According to DFT-PBEsol, PtAg2H2 in Immm (-0.75% uniaxial strain along [010]) has an a-axis lattice constant of 2.896 angstrom, a lattice constant b of 3.776 angstrom, a unit-cell parameter c of 10.38 angstrom, a mass per unit volume of 12.08 g/cc, a mean distance to the closest neighbouring atom of 1.781 angstrom and a d_min(Pt–first shell) of 1.682 angstrom.
According to DFT-PBEsol, ordered Hf0.5Zr0.5O2 in #7 (uniaxial strain ε = +1.5% along [001]) has an a-axis lattice constant of 5.105 angstrom, a lattice constant b of 5.154 angstrom, a unit-cell parameter c of 5.349 angstrom, a mass per unit volume of 7.992 g/cc, a mean distance to the closest neighbouring atom of 2.071 angstrom and a d_min(Hf–first shell) of 2.032 angstrom.
According to DFT-PBE, rhodochrosite (MnCO3) in R-3c (-2% biaxial strain in the (0001) plane) has an a-axis lattice constant of 4.709 angstrom, a unit-cell parameter c of 16.12 angstrom, a mass per unit volume of 3.699 g/cc, a mean distance to the closest neighbouring atom of 1.475 angstrom, a d_min(C–first shell) of 1.298 angstrom and a longest C bond length in the first coordination shell of 1.298 angstrom. Measurements on unstrained MnCO3 (R-3c) find a = 4.775, c = 15.648 Å (single crystal, single-crystal X-ray diffraction). Measurements on unstrained MnCO3 (rhodochrosite, R-3c) find a density of 3.7 g/cm³ (at STP).
At the PBE+U level, Ca2Ni3O5 in #71 shows an a-axis lattice constant of 3.134 angstrom, a lattice constant b of 4.033 angstrom and a unit-cell parameter c of 18.34 angstrom.
At the DFT-PBEsol level, Fe3Co4Ni in #38 shows an a-axis lattice constant of 4.080 angstrom, a lattice constant b of 4.900 angstrom, a unit-cell parameter c of 8.562 angstrom, a mass per unit volume of 8.964 g/cc and a mean distance to the closest neighbouring atom of 2.435 angstrom.
According to DFT-PBE, CuO2 in #227 has an a-axis lattice constant of 8.276 angstrom, a mass per unit volume of 4.478 g/cc, a mean distance to the closest neighbouring atom of 1.946 angstrom, a d_min(Cu–first shell) of 1.946 angstrom and a longest Cu bond length in the first coordination shell of 1.946 angstrom.
At the PBE+D3(BJ) level, W2Mo2S3Se5 in #156 (pressure: 2 GPa) shows an a-axis lattice constant of 3.209 angstrom, a unit-cell parameter c of 24.49 angstrom, a mass per unit volume of 7.990 g/cc, a mean distance to the closest neighbouring atom of 2.461 angstrom, a d_min(W–first shell) of 2.408 angstrom and a longest W bond length in the first coordination shell of 2.527 angstrom.
According to PBE+D3(BJ), Sb2Te3 in #166 has an a-axis lattice constant of 4.274 angstrom, a unit-cell parameter c of 29.82 angstrom, a mass per unit volume of 6.613 g/cc and a mean distance to the closest neighbouring atom of 3.035 angstrom. As measured, it has a = 4.267, c = 30.451 Å (Bi2Te3-type rhombohedral, 300 K, hexagonal setting, neutron powder diffraction) and a density of 6.5 g/cm³ (300 K).